First-principles data

PBEsol gives cubic CdSe (F-43m) (+0.5% biaxial strain in the (001) plane) a B0 of 50 GPa. In experiments on unstrained CdSe (P63mc), the bulk modulus is 55 GPa.
PBE predicts that Cs3LiF4 (Pm-3m) has an E_f of -2.5 eV per atom.
PET-OMAD-S (machine-learned potential) gives CsCl-type CsBr (at 4 GPa) an isotropic shear modulus μ (Hill approximation) of 17.37 GPa, an aggregate Young's modulus Y (VRH) of 44.66 GPa, a C11 of 50.92 GPa, a C12 of 26.57 GPa, a C44 of 22.04 GPa and a ν (Hill average) of 0.285. Measurements on CsBr (CsCl structure, Pm-3m) at ambient pressure find a C12 of 8.4 GPa (single crystal, 298 K, adiabatic, ultrasonic). Measurements on CsBr (CsCl type, Pm-3m) at ambient pressure find a C11 of 30.63 GPa (single crystal, 298 K) and a C44 of 7.5 GPa (single crystal, 298 K). Measurements on CsBr (cubic, Pm-3m) at ambient pressure find a shear modulus of 8.8 GPa (293 K, polycrystal average from single-crystal data), a Young's modulus of 23 GPa (polycrystal, 293 K) and a Poisson's ratio of 0.26 (polycrystal, 293 K).
r²SCAN predicts that Na2F (P-3m1) (remark: doubtful) has a ρλ product along [001] of 807.4 10⁻¹⁶ Ω m².
PBE gives Ru2Ir (P-3m1) a DOS near EF (about ±0.2 eV) of 0.983 states/eV per atom and an average vF of 5.747 10⁵ m/s.
LDA gives AuCu3-type LuPt3 a DOS near EF (about ±0.2 eV) of 0.666 states/eV per atom and an average vF of 4.073 10⁵ m/s.
GLLB-SC predicts that ScAlN2 (P-4m2) (+1.5% biaxial strain in the (100) plane) has a CBM effective mass of 0.66 m_e.
PET-OMat-S (machine-learned potential) gives LuH2 (Fm-3m) (on the lattice of LaH2) a longitudinal wave velocity of the polycrystalline aggregate of 2.978 km s⁻¹, a polycrystalline transverse sound velocity of 2.125 km s⁻¹ and an elastic Debye temperature θD of 277.4 K.
AM05 predicts that hexagonal MoP (+1.6% uniaxial strain along [0001]) has a basal-plane resistivity scaling figure of merit (ρ0λ) of 12.48 10⁻¹⁶ Ω m², a ρλ product along [001] of 8.890 10⁻¹⁶ Ω m², an energy difference ΔE with respect to the unstrained lattice of 4.481 meV per atom and a uniaxial stress σ (positive in tension) of 6.390 GPa.
HSE06@PBE gives GaAs (at 2 GPa) a calculated energy gap of 1.5 eV. In the lab, GaAs (sphalerite, F-43m) at ambient pressure shows a band gap of 1.43 eV (at Γ).
PET-OMAD-S (machine-learned potential) gives Ba (Im-3m) (at 6 GPa) a cell volume per atom of 38 Å3/atom. In the lab, Ba (Im-3m) at ambient pressure shows a volume of 62.50 Å³/atom (5 K, diffraction).
PET-OMAD-S (machine-learned potential) gives In3As2Sb (I-4m2) a B0 of 48 GPa.
PBEsol0 gives Ge3Si (P3m1) (-4.5% biaxial strain in the (0001) plane, other dimensions held) a calculated lowest direct bandgap of 1.742 eV.
r²SCAN predicts that hexagonal La2O2S (P-3m1) (+4.5% biaxial strain in the (0001) plane) has a CBM effective mass of 1.00 m_e.
PET-OMAD-S (machine-learned potential) predicts that TiNbC2 (I4_1/amd) has a wavenumber of the lowest-lying optical phonon at the Brillouin zone centre (negative if imaginary) of 219.9 1/cm.
PBEsol gives LiPN2 (I-42d) (-1% uniaxial strain along [100]) a c-axis length of 7.306 Å, a ρ_calc of 2.960 g/cm^3, a mean NN distance of 1.749 Å, a shortest bond length from Li to its first coordination sphere of 2.070 Å, a distance from Li to its farthest first-shell neighbor of 2.070 Å and an avg. transverse strain εT of 0.239 %. When unstrained LiPN2 (I-42d) is measured, a = 4.575, c = 7.118 Å (quoted from Schnick and Luecke).
WC predicts that CdTe (-1.5% biaxial strain in the (001) plane) has a calculated lowest direct bandgap of 0.625 eV. Measurements on unstrained CdTe (F-43m) find a band gap of 1.5 eV (bulk).
PBEsol predicts that NbIr (P4/mmm) has an elastic Debye temperature θD of 365.9 K.
PBE predicts that ordered Mg0.5Hg0.5S (P-4m2) (-1% biaxial strain in the (001) plane) has a cell volume per atom of 25 Å3/atom.
LAK gives ordered W0.25Mo0.75 (P4/mmm) an average vF of 5.124 10⁵ m/s.
PBEsol gives NaZnAs (P4/nmm) (-2.25% biaxial strain in the (001) plane) (remark: without LO-TO splitting) an ω_max(Γ) of 234 1/cm.
PBE gives AlB2-type YB2 (P6/mmm) (at 12 GPa) a DOS near EF (about ±0.2 eV) of 0.327 states/eV per atom and an average vF of 5.944 10⁵ m/s.
PBEsol predicts that In2AlP2As (I-4m2) has a C13 of 54.26 GPa, a C33 of 95.62 GPa, a C44 of 43.01 GPa, a ν (Hill average) of 0.293, a theoretical Vickers hardness (Hv, empirical model) of 5.026 GPa and a longitudinal wave velocity of the polycrystalline aggregate of 5.044 km s⁻¹.
HSE06@PBE gives CsAu (Pm-3m) (-2.4% biaxial strain in the (110) plane) a calculated lowest direct bandgap of 1.279 eV.
PBEsol predicts that pyrite PtP2 has a B0 of 197 GPa.
r²SCAN gives hcp Ag (+1% biaxial strain in the (0001) plane, other dimensions held) (remark: doubtful) an energy difference ΔE with respect to the unstrained lattice of 2.350 meV per atom.
PET-OMat-S (machine-learned potential) gives B1 CaSe (+2% biaxial strain in the (001) plane) an average lattice thermal conductivity at room temperature of 9.502 W m-1 K-1, a κ_lat ⊥ c at room temperature of 8.532 W m-1 K-1, a lattice thermal conductivity in the c direction at room temperature of 11.44 W m-1 K-1 and an average lattice thermal conductivity of the isotopically pure crystal at room temperature of 10.16 W m-1 K-1.
PBE+D3 predicts that berndtite (SnS2) (P-3m1) (-2% biaxial strain in the (0001) plane) has a calculated lowest direct bandgap of 1.823 eV. As measured, unstrained SnS2 (CdI2 type, P-3m1) has a smallest direct gap of 2.88 eV (single crystal, forbidden direct transitions, optical absorption).
WC predicts that InBN2 (P-4m2) (+1% biaxial strain in the (110) plane, other dimensions held) has a calculated energy gap of 0.8 eV.
PBEsol predicts that pyrite FeS2 (Pa-3) (at 15 GPa) (remark: without LO-TO splitting) has an ω_max(Γ) of 488 1/cm. When FeS2 (pyrite, cubic, Pa-3) at ambient pressure is measured, the highest zone-centre phonon is 430 cm⁻¹ (single crystal, 300 K, micro-Raman).
PBEsol predicts that HfVCSi (P4/mmm) has an elastic Debye temperature θD of 447.3 K.
PBEsol gives ordered Hg0.5Cd0.5Te (P-4m2) a cell volume per atom of 34 Å3/atom.